Computed values

## InAl4P3As2 [#160], +1.6% biaxial strain in the (0001) plane
DFT-PBE results
hole eff. mass (directional harmonic avg.): 0.287 m₀
E_strain: 5.575 meV per atom
mean in-plane stress σ∥ (positive = tensile): 2.393 GPa

## GeS [Cmcm]
DFT (LDA) results
hole eff. mass (directional harmonic avg.): 0.124 m₀
experimental value: GeS (orthorhombic layered, Pnma): hole mass = 1.59 m_e (along b, 77 K, ARPES)